{"compound": "monoclinic HfO2", "space_group": "P21/c", "system": "(010) surface, 5.2 Å film", "method": "DFT-PBEsol", "γ_surf [J/m^2]": 2.67}
{"compound": "Li3LaCSe", "space_group": "P3m1", "system": "(11-20) surface, 4.0 Å film", "method": "DFT-PBEsol", "ionization energy [eV]": 2.97}
{"compound": "TaB", "system": "(110) film, about 11 Å thick, with Zr for the outermost Ta", "method": "DFT-PBE", "density of states within about 0.2 eV of the Fermi energy [states/eV per atom]": 0.449}
{"compound": "(111) diamond cubic Si surface", "space_group": "#227", "system": "9.4-Å-thick slab passivated with hydrogen", "method": "DFT (r2SCAN)", "ionization energy [eV]": 4.95}
{"compound": "(110) body-centered cubic Nb surface", "system": "14.0 Å thick layer", "method": "DFT-PBE", "γ_surf [J/m^2]": 2.07, "expt.": "Nb (Im-3m): mean surface energy 2.1 J/m² (high temperature, near melting point)"}
{"compound": "(10-11) GeP₃ surface", "space_group": "#166", "system": "5.1 Å thick layer", "method": "DFT-PBE", "work function [eV]": 4.03}
{"compound": "FeB-type TiSi", "space_group": "Pnma", "method": "DFT (LDA)", "cell volume per atom [Å³/atom]": 14.1}
{"compound": "ordered LiAl₀.₅Ga₀.₅O₂", "space_group": "#7", "method": "SevenNet-l3i5 (machine-learned potential)", "GH [GPa]": 49.64, "Hill-averaged Young's modulus [GPa]": 125.3, "maximum phonon frequency at Γ (simulation cell) [cm^-1]": 758.8, "E_mix (ref. LiGaO₂ and LiAlO₂, both Pna21) [meV/atom]": 3.616, "isotropic Poisson ratio (VRH)": 0.262, "vL (polycrystal) [km/s]": 6.779}
{"compound": "W3MoGeSi7", "space_group": "Cm", "system": "neutral Mo-on-W antisite (site 1 of 3), 36-atom cell, from the pure elements", "method": "DFT-PBEsol", "formation energy [eV]": -0.51}
{"compound": "Hf2Zr2CN3", "space_group": "R3m", "system": "(11-20) surface, 4.8 Å film", "method": "DFT (r2SCAN)", "work function [eV]": 3.23}
{"compound": "ScGeSbTe₄", "space_group": "#160", "system": "nanosheet, 2-layer slab", "method": "rev-vdW-DF2", "theoretical lowest direct band-gap energy E_dir [eV]": 0.234}
{"compound": "(001) LiAlO₂ surface", "space_group": "#92", "system": "14.1 Å thick layer", "method": "DFT (LDA)", "electron affinity [eV]": 2.78}
{"compound": "PbGeO3", "space_group": "R3c", "system": "neutral Ge vacancy, 30-atom cell, from the pure elements", "method": "DFT (LDA)", "remark": "doubtful: it includes the strain energy of another functional's geometry", "formation energy [eV]": 5.54}
{"compound": "(010) Ca₂GaSb surface", "space_group": "#38", "system": "4.6 Å thick layer", "method": "DFT-PBEsol", "work function [eV]": 3.24}
{"compound": "ordered MoTe₁.₅S₀.₅", "space_group": "#8", "system": "nanosheet, 2-layer slab", "method": "rVV10", "remark": "doubtful", "electron affinity [eV]": 4.74}
{"compound": "(001) CdO surface", "space_group": "#225", "system": "7.1 Å thick layer", "method": "AM05", "remark": "doubtful", "density of states within about 0.2 eV of the Fermi energy [states/eV per atom]": 0.063}
{"compound": "Hf2SSe2Te", "space_group": "P3m1", "system": "neutral Se-on-Te antisite, 24-atom cell", "method": "r2SCAN+D3(BJ)", "remark": "doubtful", "density of states within about 0.4 eV of the Fermi energy [states/eV per atom]": 0.090}
{"compound": "TiSnSe₄", "space_group": "#10", "system": "P substitutional on Se (PSe) (next to 1 Sn and 2 Ti), 1/16 substitution", "method": "r2SCAN+D3(BJ)", "energy of substitution [eV]": 1.54}
{"compound": "InGa₂Al₃N₆", "space_group": "#156", "system": "neutral vacant Ga site (VGa) (site 1 of 2), 48-atom cell, chemical potentials of the pure elements", "method": "PET-OMat-S (machine-learned potential)", "formation energy [eV]": 6.60}
{"compound": "RuPt₃", "space_group": "#44", "method": "DFT-PBEsol", "ΔHf [eV/atom]": 0.10}
{"compound": "Al2B4P5N", "space_group": "Cm", "method": "DFT-PBE", "cell volume per atom [Å³/atom]": 13.0}
{"compound": "Na4SiO4", "space_group": "P-1", "method": "DFT-PBEsol", "lattice parameter a [Å]": 5.579, "cell length b [Å]": 5.582, "c [Å]": 8.439, "expt.": "a = 5.576 Å (on the paper's own axes)"}
{"compound": "V₆Ni₁₆Si₇ G-phase", "system": "Zn substitutional on Si (Zn_Si) (site 2 of 2), 1/7 substitution", "method": "DFT-PBE", "lattice parameter a [Å]": 11.09, "average bond length at the dopant site (8 nearest neighbors) [Å]": 2.299, "relative change in volume per atom [%]": 0.886}
{"compound": "ordered Hf₀.₅Zr₀.₅GeO₄", "space_group": "#89", "system": "neutral vacant Ge site (VGe), 24-atom cell, chemical potentials of the pure elements", "method": "SevenNet-0 (machine-learned potential)", "formation energy [eV]": 10.60}